Calculated properties

PBEsol gives LiNZn (F-43m, cubic) (+1% uniaxial strain along [111]) a cell volume per atom of 9.6 Å3/atom. As measured, unstrained LiNZn (F-43m) has a volume of 9.67 Å³/atom (diffraction). PBEsol predicts that YScS2 (P4/mmm) has a cell volume per atom of 18.8 Å3/atom. r2SCAN gives CaF6MgRb2 (Fm-3m, cubic) a lowest Γ-point phonon frequency excluding acoustic modes (imaginary reported as negative) of 86.05 1/cm. HSE06 gives AgBiBr6Li2 (R3, rhombohedral) (+3% biaxial strain in the (0001) plane, other dimensions held) a calculated Eg of 3.58 eV. HSE06 predicts that AlBa2NbO6 (Fm-3m, cubic) (+1.2% uniaxial strain along [111]) has a calculated Eg of 4.45 eV. rigid-ion Morse (force field) predicts that rock-salt OSr (+1.6% biaxial strain in the (001) plane) has a cell volume per atom of 17.5 Å3/atom. When unstrained OSr (Fm-3m) is measured, the volume is 17.18 Å³/atom (diffraction). rev-vdW-DF2 predicts that Ge2In2STe4 (P-3m1, trigonal) has a cell volume per atom of 28.0 Å3/atom. PBEsol+D3 gives Mg2AgZn2Hg (C2/m) a mean density of states in a window of roughly ±0.4 eV centred on EF of 0.274 states/eV per atom. SevenNet-l3i5 (machine-learned potential) gives Hg4SSe2Te (Cmmm) a cell volume per atom of 24.9 Å3/atom. r2SCAN predicts that Rb4Li4Te3Se (I4mm) (remark: doubtful) has a directionally averaged hole effective mass (harmonic mean) of 0.877 m₀. PBEsol+SOC predicts that CoMgSb (F-43m) has a mean density of states in a window of roughly ±0.2 eV centred on EF of 0.914 states/eV per atom. r2SCAN predicts that Fr2KH3 (I4/mmm) has a lowest Γ-point phonon frequency excluding acoustic modes (imaginary reported as negative) of 25.65 1/cm, an ε∞ (isotropic average) of 3.055, a long-wavelength refractive index n∞ averaged over polarisation directions of 1.748 and a ne − no of -0.018. r2SCAN predicts that Mo2V5 (I4/mmm, tetragonal) (at 2.5 GPa) has a mean density of states in a window of roughly ±0.2 eV centred on EF of 1.174 states/eV per atom. DD-r2SCANH predicts that BaPbCdO2Cl2 (Cm) (on the lattice of SrPbCdO2Cl2) has a calculated minimum direct band gap of 4.887 eV. PBEsol+D3(BJ) gives 3R β-CCuNS (R3m, rhombohedral) a cell volume per atom of 16.2 Å3/atom. As measured, CCuNS (Pbca) has a volume of 16.53 Å³/atom (diffraction). PBEsol predicts that Cs2F2H4K3Na (C2, monoclinic) (+1.5% biaxial strain in the (001) plane, other dimensions held) has an E(ε) − E(0) of 1.271 meV per atom and a mean biaxial stress (tension positive) of 0.577 GPa. r2SCAN+rVV10 gives CoTi3 (Immm, orthorhombic) a mean density of states in a window of roughly ±0.2 eV centred on EF of 1.075 states/eV per atom and a mean Fermi velocity ⟨vF⟩ of 2.569 10⁵ m/s. GW (G0W0 from PBE) predicts that Ca2ClN (P6_3/mmc, hexagonal) has a calculated Eg of 3.83 eV. r2SCAN gives CPdSc3 (I4/mcm, tetragonal) a calculated density of 4.790 g cm⁻³, an average nearest-neighbor distance of 2.366 Å, a length of lattice vector a of 6.268 Å, a lattice parameter c of 8.942 Å and an average distance from the C site to its 6 nearest neighbors of 2.260 Å. LDA gives Bi2O6Te (Ccce, orthorhombic) (on the lattice of Bi2SeO6) a calculated Eg of 1.17 eV. HSEsol gives ordered InP0.5As0.5 (P3m1, trigonal) (-1.2% biaxial strain in the (0001) plane) a calculated Eg of 0.74 eV. r2SCAN gives Al2In4P3Sb3 (P3m1, trigonal) (-0.8% uniaxial strain along [11-20]) an E(ε) − E(0) of 0.324 meV per atom and a uniaxial normal stress (compression negative) of -0.560 GPa. BEEF-vdW gives Ag3KNa2PSb (R3m, rhombohedral) a directionally averaged hole effective mass (harmonic mean) of 0.390 m₀. PBEsol gives ordered Si0.25Ge0.75O2 (P2/m, monoclinic) a cell volume per atom of 9.0 Å3/atom. LDA predicts that MgCdHg2Se4 (I-42m) (+1.6% uniaxial strain along [100]) (remark: without LO-TO splitting) has a top zone-centre optical mode of 289 1/cm. PBEsol predicts that Mg2Ge2PBiAs2 (C2) has an E_form of -0.15 eV atom⁻¹. PBEsol predicts that ClCsLi2Se (I4mm, tetragonal) has a lowest Γ-point phonon frequency excluding acoustic modes (imaginary reported as negative) of 59.02 1/cm, an ε∞ (isotropic average) of 3.579, a long-wavelength refractive index n∞ averaged over polarisation directions of 1.892 and a ne − no of -0.038. r2SCAN gives monoclinic Cu2GeS3 (remark: without LO-TO splitting) a top zone-centre optical mode of 398 1/cm. r2SCAN predicts that CuMoRhW (Pmmm, orthorhombic) has a bulk resistivity at room temperature of 34.7 μΩ-cm. LDA gives ordered InP0.5Sb0.5 (C2/m, monoclinic) a mean density of states in a window of roughly ±0.4 eV centred on EF of 0.451 states/eV per atom. PBEsol predicts that AlN4NbW2 (P3m1, trigonal) has a mean density of states in a window of roughly ±0.2 eV centred on EF of 0.437 states/eV per atom. PBEsol gives MoO4Zn (P2_1/c, monoclinic) (-1.5% biaxial strain in the (001) plane, other dimensions held) an ε∞ (isotropic average) of 2.461 and a long-wavelength refractive index n∞ averaged over polarisation directions of 1.569.